Calculated properties

- SrSiN2 in P21/c: PBEsol lattice parameter a 5.928 angstrom, b-axis length 7.250 angstrom, lattice constant c 5.508 angstrom, density ρ 4.376 g/cc, average nearest-neighbor distance ⟨d_NN⟩ 1.940 angstrom, ∠(a, c) of the conventional cell 112.8 deg; vs observed: a = 5.975, b = 7.283, c = 5.497 Å (150 K, X-ray diffraction, on the paper's own axes)
- SiO2, (001) thin film, about 9 Å thick: PBEsol lattice parameter a 7.123 angstrom, b-axis length 7.123 angstrom, average nearest-neighbor distance ⟨d_NN⟩ 1.591 angstrom, distance between the outermost atomic planes 7.850 angstrom
- AgO in P42/mmc, N incorporated on the O sublattice, 6.25% N: r2SCAN lattice parameter a 3.227 angstrom, lattice constant c 5.546 angstrom, mean dopant-site bond length (CN = 4) 2.082 angstrom, atomic volume change ΔΩ/Ω_0 -0.537 %
- CdSnSi2O6 in C2/c: r2SCAN lattice parameter a 10.66 angstrom, b-axis length 9.181 angstrom, lattice constant c 5.440 angstrom, density ρ 4.950 g/cc, average nearest-neighbor distance ⟨d_NN⟩ 1.749 angstrom, ∠(a, c) of the conventional cell 105.0 deg